Computed values

Hf6C5 [C2/m], +1.6% biaxial strain in the (001) plane / PBEsol / a-axis length: 5.750 angstrom / cell length b: 9.939 angstrom / lattice constant c: 5.631 angstrom / calculated density: 12.42 g cm⁻³ / mean nearest-neighbour distance: 2.247 angstrom / distance from hafnium to the closest atom in its first coordination shell: 2.224 angstrom
trigonal Li2VF6 [P-3m1] / PBE+D3(BJ) / a-axis length: 5.700 angstrom / lattice constant c: 4.794 angstrom / calculated density: 2.202 g cm⁻³ / mean nearest-neighbour distance: 1.800 angstrom
Cs4BiNbI12 [R-3m] / PBE / a-axis length: 8.634 angstrom / lattice constant c: 41.82 angstrom / calculated density: 4.348 g cm⁻³ / mean nearest-neighbour distance: 3.169 angstrom
tetragonal Sr3Dy2CoCd4 [P4/mmm] / PBE / a-axis length: 3.833 angstrom / lattice constant c: 19.56 angstrom
hexagonal CsTiCl3 [P63/mmc], -1.5% equibiaxial strain in (0001) / PBE / a-axis length: 7.527 angstrom / lattice constant c: 5.690 angstrom / calculated density: 3.416 g cm⁻³ / mean nearest-neighbour distance: 2.743 angstrom / distance from cesium to the closest atom in its first coordination shell: 3.638 angstrom / maximum distance from Cs to its first-shell neighbors: 3.765 angstrom
monoclinic K2MnVF8 [P2/c] / PBE+U / a-axis length: 7.730 angstrom / cell length b: 6.033 angstrom / lattice constant c: 10.99 angstrom / β angle of the conventional unit cell: 134.2 °
Fe [Fm-3m] / PBEsol (remark: doubtful) / a-axis length: 3.402 angstrom / calculated density: 9.419 g cm⁻³ / mean nearest-neighbour distance: 2.406 angstrom / distance from iron to the closest atom in its first coordination shell: 2.406 angstrom / maximum distance from Fe to its first-shell neighbors: 2.406 angstrom; vs experiment: Fe (Fm-3m): a = 3.577 Å (nanostructure); Fe (phase not stated): density = 7900 kg/m³ (100 K)
rhombohedral WSTe [R3m], under 1 GPa / PBE+D3(BJ) / a-axis length: 3.316 angstrom / lattice constant c: 19.10 angstrom / calculated density: 9.408 g cm⁻³ / mean nearest-neighbour distance: 2.519 angstrom / distance from tellurium to the closest atom in its first coordination shell: 2.714 angstrom / maximum distance from Te to its first-shell neighbors: 2.714 angstrom
monoclinic YScAlInN4 [Cm] / PBE / a-axis length: 10.66 angstrom / cell length b: 3.187 angstrom / lattice constant c: 5.825 angstrom / calculated density: 5.599 g cm⁻³ / mean nearest-neighbour distance: 2.143 angstrom / β angle of the conventional unit cell: 95.97 °
Cd8Se3Te5 [Pm], -1.2% uniaxial strain along [010] / r²SCAN / a-axis length: 7.881 angstrom / cell length b: 4.475 angstrom / lattice constant c: 15.03 angstrom / calculated density: 5.637 g cm⁻³ / mean nearest-neighbour distance: 2.723 angstrom / distance from tellurium to the closest atom in its first coordination shell: 2.794 angstrom
monoclinic TiSiC2 [Cm], -1.2% equibiaxial strain in (001) / PBE / a-axis length: 36.42 angstrom / cell length b: 3.171 angstrom / lattice constant c: 5.659 angstrom / calculated density: 3.560 g cm⁻³ / mean nearest-neighbour distance: 1.922 angstrom / distance from carbon to the closest atom in its first coordination shell: 1.850 angstrom
orthorhombic La3NbO7 [Cmcm], uniaxial strain ∥ [100]: -1.2% / r²SCAN / a-axis length: 11.05 angstrom / cell length b: 7.596 angstrom / lattice constant c: 7.813 angstrom / calculated density: 6.297 g cm⁻³ / mean nearest-neighbour distance: 2.157 angstrom / distance from oxygen to the closest atom in its first coordination shell: 1.989 angstrom; vs experiment: La3NbO7 (Cmcm): a = 11.167, b = 7.629, c = 7.753 Å (diffraction, on the paper's own axes)
cubic BaCl2 [Fm-3m] / PBEsol / a-axis length: 7.240 angstrom / calculated density: 3.644 g cm⁻³ / mean nearest-neighbour distance: 3.135 angstrom / distance from chlorine to the closest atom in its first coordination shell: 3.135 angstrom / maximum distance from Cl to its first-shell neighbors: 3.135 angstrom; vs experiment: a = 7.34 Å (fluorite); BaCl2 (Pnma): density = 3.885 g/cm³
hexagonal ZrMoN2 [P-6m2], under 10 GPa / PBEsol / a-axis length: 2.948 angstrom / lattice constant c: 5.507 angstrom / calculated density: 8.623 g cm⁻³ / mean nearest-neighbour distance: 2.156 angstrom / distance from molybdenum to the closest atom in its first coordination shell: 2.122 angstrom / maximum distance from Mo to its first-shell neighbors: 2.122 angstrom
cubic Mn3S4 [Fd-3m], +2.4% equibiaxial strain in (111) / PBE / a-axis length: 10.09 angstrom / calculated density: 3.793 g cm⁻³ / mean nearest-neighbour distance: 2.365 angstrom / distance from sulfur to the closest atom in its first coordination shell: 2.325 angstrom / maximum distance from S to its first-shell neighbors: 2.450 angstrom
trigonal ScAlN2 [P3m1], uniaxial strain ∥ [11-20]: -3.6% / PBEsol / a-axis length: 3.313 angstrom / lattice constant c: 5.218 angstrom / calculated density: 3.421 g cm⁻³ / mean nearest-neighbour distance: 1.931 angstrom / distance from nitrogen to the closest atom in its first coordination shell: 1.881 angstrom / maximum distance from N to its first-shell neighbors: 2.143 angstrom
orthorhombic HfTaNb2N4 [Pmm2], -1% equibiaxial strain in (001) / LDA / a-axis length: 2.945 angstrom / cell length b: 5.411 angstrom / lattice constant c: 5.192 angstrom / calculated density: 12.07 g cm⁻³ / mean nearest-neighbour distance: 2.170 angstrom / distance from niobium to the closest atom in its first coordination shell: 2.174 angstrom
tetragonal TiTaN2 [P4/mmm] / PBEsol / a-axis length: 3.047 angstrom / lattice constant c: 4.288 angstrom / calculated density: 10.71 g cm⁻³ / mean nearest-neighbour distance: 2.144 angstrom / distance from tantalum to the closest atom in its first coordination shell: 2.144 angstrom / maximum distance from Ta to its first-shell neighbors: 2.155 angstrom
TiMo3Se4Te4 [P3m1], +1% biaxial strain in the (0001) plane / PBE+D3(BJ) / a-axis length: 3.442 angstrom / lattice constant c: 26.17 angstrom / calculated density: 7.187 g cm⁻³ / mean nearest-neighbour distance: 2.618 angstrom / distance from selenium to the closest atom in its first coordination shell: 2.516 angstrom / maximum distance from Se to its first-shell neighbors: 2.564 angstrom
hexagonal WVS4 [P-6m2] / PBE+D3(BJ) / a-axis length: 3.149 angstrom / lattice constant c: 11.85 angstrom / calculated density: 5.923 g cm⁻³ / mean nearest-neighbour distance: 2.376 angstrom
wurtzite CuCl [P63mc], uniaxial strain ∥ [1-100]: -1.6% / PBE / a-axis length: 3.781 angstrom / lattice constant c: 6.345 angstrom / calculated density: 4.136 g cm⁻³ / mean nearest-neighbour distance: 2.326 angstrom / distance from copper to the closest atom in its first coordination shell: 2.326 angstrom / maximum distance from Cu to its first-shell neighbors: 2.359 angstrom; vs experiment: unstrained CuCl (P63mc): a = 3.91, c = 6.42 Å (high-temperature form, above 412 C); unstrained CuCl (γ, zincblende, F-43m): density = 4.14 g/cm³
orthorhombic In2TeS [Ama2], under 4 GPa / LDA / a-axis length: 6.602 angstrom / cell length b: 10.82 angstrom / lattice constant c: 10.76 angstrom / calculated density: 6.729 g cm⁻³ / mean nearest-neighbour distance: 2.717 angstrom / distance from indium to the closest atom in its first coordination shell: 2.475 angstrom
rhombohedral Ba2LaRuO6 [R-3], under 5 GPa / PBE / a-axis length: 6.059 angstrom / lattice constant c: 14.58 angstrom / calculated density: 6.564 g cm⁻³ / mean nearest-neighbour distance: 2.158 angstrom / closest interatomic contact involving ruthenium: 1.961 angstrom
orthorhombic Ca2CuO3 [Immm] / PBEsol / a-axis length: 3.236 angstrom / cell length b: 3.781 angstrom / lattice constant c: 12.04 angstrom / calculated density: 4.323 g cm⁻³ / mean nearest-neighbour distance: 2.038 angstrom; vs experiment: a = 3.259, b = 3.779, c = 12.239 Å (diffraction, on the paper's own axes), density = 4.21 g/cm³ (single crystal, X-ray density)
fcc Pd, under 7.5 GPa / PBEsol / a-axis length: 3.830 angstrom / calculated density: 12.58 g cm⁻³ / mean nearest-neighbour distance: 2.708 angstrom / distance from palladium to the closest atom in its first coordination shell: 2.708 angstrom / maximum distance from Pd to its first-shell neighbors: 2.708 angstrom / relative change in volume ΔV/V0: -3.281 %; vs experiment: Pd (cubic, Fm-3m) at ambient pressure: density = 11.97 g/cm³ (273.15 K); Pd (fcc, Fm-3m) at ambient pressure: a = 3.89 Å (298 K)
Sn6S5Se [Amm2], -3% biaxial strain in the (001) plane / rev-vdW-DF2 / a-axis length: 12.03 angstrom / cell length b: 3.991 angstrom / lattice constant c: 11.78 angstrom / calculated density: 5.589 g cm⁻³ / mean nearest-neighbour distance: 2.655 angstrom / distance from tin to the closest atom in its first coordination shell: 2.628 angstrom
ZnSnAs2 [P3m1] / PBE / a-axis length: 4.192 angstrom / lattice constant c: 6.902 angstrom / calculated density: 5.280 g cm⁻³ / mean nearest-neighbour distance: 2.545 angstrom / closest interatomic contact involving tin: 2.611 angstrom; vs experiment: ZnSnAs2 (I-42d): density = 5.53 g/cm³ (298 K, pycnometry)
monoclinic CoZn2V2O8 [C2/c] / PBE+U / a-axis length: 18.58 angstrom / cell length b: 5.847 angstrom / lattice constant c: 5.070 angstrom / β angle of the conventional unit cell: 90.60 °
orthorhombic Pb5SSe4 [Immm], uniaxial strain ∥ [001]: +3.6% / r²SCAN / a-axis length: 4.252 angstrom / cell length b: 6.130 angstrom / lattice constant c: 22.48 angstrom / calculated density: 7.843 g cm⁻³ / mean nearest-neighbour distance: 3.054 angstrom / distance from sulfur to the closest atom in its first coordination shell: 3.026 angstrom
orthorhombic Y2In2AlN5 [Imm2] / PBE / a-axis length: 3.303 angstrom / cell length b: 4.794 angstrom / lattice constant c: 16.35 angstrom / calculated density: 6.469 g cm⁻³ / mean nearest-neighbour distance: 2.271 angstrom / distance from indium to the closest atom in its first coordination shell: 2.263 angstrom
InSnTe2 [P4/mmm], -1% biaxial strain in the (001) plane / r²SCAN / a-axis length: 4.421 angstrom / lattice constant c: 6.366 angstrom / calculated density: 6.524 g cm⁻³ / mean nearest-neighbour distance: 3.126 angstrom / distance from tellurium to the closest atom in its first coordination shell: 3.126 angstrom / maximum distance from Te to its first-shell neighbors: 3.183 angstrom
LiNbO3 [C2/m], -0.5% uniaxial strain along [010] / PBEsol / a-axis length: 5.036 angstrom / cell length b: 9.582 angstrom / lattice constant c: 5.051 angstrom / calculated density: 4.117 g cm⁻³ / mean nearest-neighbour distance: 1.968 angstrom / distance from lithium to the closest atom in its first coordination shell: 2.035 angstrom; vs experiment: unstrained LiNbO3 (R3c): density = 4.6 g/cm³